DFT results

WMo₂Si₆ (C222, #21), uniaxially strained by -0.8% along [010] by DFT-PBEsol → E_strained − E_unstrained 1.148 meV atom⁻¹, σ (uniaxial, tension positive) -3.356 GPa
Ir2PtNiSi4 (Pm), +1.2% biaxial strain in the (100) plane by DFT-PBEsol → a-axis lattice constant 5.275 Å, b-axis length 3.540 Å, unit-cell parameter c 6.053 Å, crystallographic density D_x 11.03 g/cm³, average nearest-neighbor distance 2.390 Å, d_min(Pt–first shell) 2.395 Å
Zn₂NCl (P3m1, #156) by PBE+D3(BJ) → V/N 16.5 Å³/atom
Ga₆N₅P (Cm, #8) by SevenNet-0 (machine-learned potential) → ΔE_f -0.26 eV per atom
Ag3In4 (I4/mmm), +1.5% biaxial strain in the (001) plane by DFT (LDA) → N(E) within ~0.2 eV of E_F 0.335 states/eV per atom, E_strained − E_unstrained 1.890 meV atom⁻¹, mean biaxial stress (tension positive) 1.033 GPa
HgBa₂CuO₄ (P4/mmm, #123), uniaxially strained by +0.5% along [100] by DFT-PBEsol (remark: doubtful) → σ (uniaxial, tension positive) 0.566 GPa
rhodochrosite (MnCO₃) (R3̄c, #167) by DFT-PBE → calculated energy gap 2.47 eV
InAl₃P₂As₂ (Pmm2, #25) by DFT-r2SCAN → calculated minimum direct band gap 1.707 eV
Li₁₆Ta₂N₈O (R3̄, #148) by DFT-PBE → V/N 9.7 Å³/atom
ordered Sn₀.₂₅Ge₀.₇₅ (P3m1, #156), +4.5% [11̄00]/[0001] shear strain by DFT-PBE → N(E) within ~0.2 eV of E_F 0.089 states/eV per atom, E_strained − E_unstrained 4.790 meV atom⁻¹, τ 1.265 GPa
SnS, nanosheet by DFT-HSE06 → calculated minimum direct band gap 1.963 eV
cassiterite (SnO₂) by PET-OMat-S+D3(BJ) (machine-learned potential) → V/N 12.4 Å³/atom; vs measured: volume 11.92 Å³/atom (diffraction)
ordered Mg₀.₅Hg₀.₅Se (R3m, #160) by DFT-PBE (remark: without LO-TO splitting) → highest-frequency Γ mode without LO–TO splitting 260 cm-1
ordered AlP₀.₅As₀.₅ (R3m, #160), (112̄0) biaxial strain, ε = -3.6% by DFT-r2SCAN → V/N 20.7 Å³/atom
ScBN₂ (P6̄m2, #187), at the lattice parameters of AlBN₂ by rVV10 → N(E) within ~0.2 eV of E_F 0.444 states/eV per atom
Hf₂Si (R3̄m, #166), at the lattice parameters of Ti₂Si by rev-vdW-DF2 → incompressibility 201 GPa